| compound | space group | case | functional | remark | result | expt. |
|---|---|---|---|---|---|---|
| rhombohedral barium bismuthate | R-3, No. 148 | Y dopant on a Bi site (Y(Bi)) (site 1 of 2), 1 in 6 | mBEEF | doubtful: it includes the strain energy of another functional's geometry | energy of substitution -6.88 eV | - |
| Hg3MgSeTe3 | Cm, No. 8 | - | HSE | - | calculated band-gap energy 0.40 eV | - |
| Zr6C3O2 | C2/m, No. 12 | - | r²SCAN | - | incompressibility 192 GPa | - |
| tetragonal SrTiO3 | I4/mcm | Cd substituting for Ti, 1 in 8 | optB86b-vdW | doubtful: it includes the strain energy of another functional's geometry | energy of substitution 10.25 eV | - |
| LaCa4Se5 | I4/mmm, No. 139 | (001)-oriented surface, 14.8 Å film | r²SCAN | - | surface energy 0.46 J/m2 | - |
| HgTlCl3 | Pnma, No. 62 | Pb dopant on a Tl site (Pb(Tl)), 1 in 8 | HSE | - | calculated max. energy gap near E_F 2.397 eV; calculated HOMO-LUMO gap 0.000 eV | undoped HgTlCl3 (Pnma): band gap 2.74 eV (single crystal, 292 K, optical absorption edge) |
| Bi2Ba5P | P-1, No. 2 | neutral vacancy on the Ba sublattice (V(Ba)) (13-fold site), 32-atom cell | GGA-PBEsol | - | density of states N(E) averaged over approximately E_F ± 0.4 eV 0.447 states/eV per atom | - |
| PbB4O7 (lead tetraborate) | Pmn21, No. 31 | S dopant on an O site (S(O)) (site 1 of 4), 1 in 28 | GGA-PBEsol | doubtful: the cell isn't fully relaxed | energy of substitution 4.50 eV | - |
| Ni14MoNb | P4/mmm, No. 123 | - | PBEsol+DMFT | - | max. long-lived d moment (PM state) 0.501 Bohr magnetons; maximum instantaneous local moment of a d shell 1.782 Bohr magnetons | - |
| VPO4F | C2/c | neutral P vacancy, 28-atom cell | r2SCAN+D3(BJ) | - | total spin magnetic moment of the cell 1 Bohr magnetons; largest single-site spin moment (m_max) 0.167 Bohr magnetons | - |
| Ag2Au2GeSb3 | P4/mmm | - | vdW-DF-C09 | doubtful: it includes the strain energy of another functional's geometry | heat of formation 0.25 eV per atom | - |
| stannite copper cadmium tin sulfide | I-42m, No. 121 | Bi dopant on a Cd site (Bi(Cd)), 1 in 4 | LDA | - | calculated HOMO-LUMO gap 0.000 eV | - |
| Mg5Sb | Cmmm | (100) surface, 8.9 Å film | BEEF-vdW | doubtful: the k-mesh, or the interpolation on it, may be too coarse | density of states N(E) averaged over approximately E_F ± 0.2 eV 0.431 states/eV per atom | - |
| HgZnSe2 | - | (100) film, about 11 Å thick ({10-10} on the underlying hexagonal axes) | HSE | - | EA 4.29 eV | - |
| AgNiPt4 | P4/mmm, No. 123 | (110)-oriented surface, 5.8 Å film | BEEF-vdW | doubtful: it includes the strain energy of another functional's geometry | surface energy 1.72 J/m2 | - |
| KMnF4 | P21/c | (010) surface, 3.8 Å film | PBEsol+DMFT | - | calculated band-gap energy 3.96 eV | - |